Computed values

Ca12Ni6Ga [Im-3] was studied in r2SCAN, where its crystallographic density D_x equals 2.98 g/cm3, its cohesive energy E_c equals 2.99 eV per atom and its DOS(E_F) equals 0.49 per eV per atom.

Within r2SCAN, tetragonal K4IrO4 [I4/m] is found to have a net magnetic moment μ of 0.00 μ_B/atom.

Within r2SCAN, hexagonal NaBaAs [P-62m] is found to have a crystallographic density D_x of 4.29 g/cm3, an energy above the lowest-energy combination of other phases of -85 meV atom⁻¹ and a cohesive energy E_c of 3.07 eV per atom.

Within r2SCAN, tetragonal LaNb2Ga4 [I4/mmm] (ISPIN = 1) is found to have a G-modulus of 55 GPa and an E-modulus of 142 GPa.

tetragonal TiBrF3 [P4/mmm] was studied in r²SCAN+rVV10, where its theoretical E_gap equals 0.11 eV.

As measured, MgSe (zincblende, F-43m) has a band gap of 4.0 eV. B1 MgSe was studied in r2SCAN, where its theoretical direct gap E_g^dir equals 3.44 eV.

rhombohedral SrCu2Ga [R-3m] was studied in PBE, where its crystallographic density D_x equals 5.53 g/cm3, its energy above the lowest-energy combination of other phases equals -22 meV atom⁻¹, its cohesive energy E_c equals 3.08 eV per atom and its DOS(E_F) equals 0.50 per eV per atom.

monoclinic K2TiAt6 [P2_1/c] (ISPIN = 1) was studied in r²SCAN+rVV10, where its ΔE_f equals -0.99 eV per atom.

Within r²SCAN+U, rhombohedral NiCrF6 [R-3] is found to have a theoretical E_gap of 1.07 eV.

Within TASK, NaAlF4 [Cmcm] is found to have a theoretical TASK lowest direct band gap minus fundamental band gap of 0.00 eV.

Within HSE06, Li3CuMg2Se4 [I-42m] is found to have a theoretical direct gap E_g^dir of 2.86 eV and a crystallographic density D_x of 3.60 g/cm3.

Experimentally, SrTe (Fm-3m) has a smallest direct gap of 3.6 eV (optical spectroscopy). Within DD-RSH-CAM with spin-orbit coupling, rock-salt SrTe is found to have a theoretical E_gap of 2.61 eV.

Within r2SCAN, alpha-NaFeO2-type KCeS2 is found to have a G-modulus of 25 GPa and an E-modulus of 63 GPa.

Measurements on ZnP2O6 (C2/c) find a volume of 11.31 Å³/atom (diffraction). tetragonal ZnP2O6 [I-42m] was studied in PBE, where its V/N equals 19.4 A^3/atom.

Within HSE06, K2OsO2Cl4 [I4/mmm] is found to have a theoretical E_gap of 3.34 eV.

Within r²SCAN+U, hexagonal U8O19 [P6_3/mcm] is found to have a net magnetic moment μ of 0.00 μ_B/atom.